First-principles data

* Bi1 Ir1 Ti6 in Pm-3, no. 200, +0.5% biaxial strain in the (001) plane: r²SCAN (remark: without LO-TO splitting) highest zone-center phonon 317 cm⁻¹
* Cl6 Fr2 Ga1 Tl1 in Fm-3m, no. 225, on the lattice of Fr2TlInCl6: PBEsol (remark: without LO-TO splitting) highest zone-center phonon 261 cm⁻¹
* C3 Hf1 Si2 in P3m1, no. 156: MACE-MPA-0 (machine-learned potential) (remark: without LO-TO splitting) highest zone-center phonon 806 cm⁻¹
* H6 Mg2 Sr1 in P-31m, no. 162, -2.25% biaxial strain in the (11-20) plane, other dimensions held: LDA (remark: without LO-TO splitting) highest zone-center phonon 1396 cm⁻¹
* K2CdBr2Cl2 in C2/m: PET-OMAD-S (machine-learned potential) (remark: without LO-TO splitting) highest zone-center phonon 229 cm⁻¹
* Pd1 Se4 Sn1 in C2/m, no. 12: rVV10 (remark: without LO-TO splitting) highest zone-center phonon 224 cm⁻¹
* K3EuBi2S6 in C2/m: r²SCAN (remark: without LO-TO splitting) highest zone-center phonon 246 cm⁻¹
* Ga1 H1 Na1 P1 in P3m1, no. 156: PBEsol (remark: without LO-TO splitting) highest zone-center phonon 1515 cm⁻¹
* N in C2221, no. 20, at 1 GPa: HSE06+D3 (remark: without LO-TO splitting) highest zone-center phonon 2557 cm⁻¹; vs experimental value: N2 (Pa-3) at ambient pressure: highest zone-centre phonon 2328 cm⁻¹ (Raman)
* Au1 Ga2 La1 in R-3m, no. 166, +3% biaxial strain in the (0001) plane, other dimensions held: PET-MAD-S 1.6 (machine-learned potential) (remark: without LO-TO splitting) highest zone-center phonon 146 cm⁻¹
* Ba1 Mg1 Sr2 in P4/mmm, no. 123: PBEsol (remark: without LO-TO splitting) highest zone-center phonon 163 cm⁻¹
* N4 Nb1 Sc3 in Cmmm, no. 65: SevenNet-0 (machine-learned potential) (remark: without LO-TO splitting) highest zone-center phonon 564 cm⁻¹
* Ge1 Sn1 in Pmna, no. 53, +1% uniaxial strain along [010]: PBEsol (remark: without LO-TO splitting) highest zone-center phonon 259 cm⁻¹
* Cd1 Rh5 in P4/mmm, no. 123, +1.2% uniaxial strain along [110]: PBEsol (remark: without LO-TO splitting) highest zone-center phonon 238 cm⁻¹
* Co1 Fe1 Sb1 in P4/nmm, no. 129: r²SCAN (remark: without LO-TO splitting) highest zone-center phonon 257 cm⁻¹
* Hf2 Mo1 in P-3m1, no. 164: HSE06 (remark: without LO-TO splitting) highest zone-center phonon 188 cm⁻¹
* Au1 Ga1 Y1 in P63mc, no. 186, on the lattice of YAuSi: MACE-MPA-0 (machine-learned potential) (remark: without LO-TO splitting) highest zone-center phonon 229 cm⁻¹
* Bi1 Ca4 Cl1 Te2 in I4/mmm, no. 139: PBEsol (remark: without LO-TO splitting) highest zone-center phonon 189 cm⁻¹
* Au2 In1 La1 O4 in P-3m1, no. 164: r²SCAN (remark: without LO-TO splitting) highest zone-center phonon 662 cm⁻¹
* dehydroxylated pyrophyllite (Al2Si4O11) in P-1, no. 2: HSE06+D3(BJ) (remark: without LO-TO splitting) highest zone-center phonon 1152 cm⁻¹
* Ni1 Sn1 in P63/mmc, no. 194: r²SCAN (remark: without LO-TO splitting) highest zone-center phonon 257 cm⁻¹
* Al4 Ba1 Sr1 in Imm2, no. 44: PET-OMat-S (machine-learned potential) (remark: without LO-TO splitting) highest zone-center phonon 276 cm⁻¹
* As4 Ga1 In4 P1 in Imm2, no. 44, -2.4% uniaxial strain along [010], other dimensions held: PET-OMat-S (machine-learned potential) (remark: without LO-TO splitting) highest zone-center phonon 307 cm⁻¹
* Rb4TeSeS4 in Cm: SevenNet-l3i5 (machine-learned potential) (remark: without LO-TO splitting) highest zone-center phonon 333 cm⁻¹